{"formula": "BaPbTi2O6", "sg": "Pmm2", "case": "+1.5% shear strain between [001] and [010]", "xc": "MACE-MPA-0 (machine-learned potential)", "remark": "doubtful: it relaxed to a cell whose proportions differ from the given one's by over 8%", "strain energy Es [meV atom⁻¹]": 0.571, "shear stress τ [GPa]": 0.871}
{"formula": "FeB4", "sg": "Pnnm", "case": "-0.8% biaxial strain in the (100) plane", "xc": "DFT (LDA)", "theoretical VBM–CBM gap [eV]": 0.00, "experimental value": "unstrained FeB4 (Pnnm): band gap = 0 eV (a metal, no gap)"}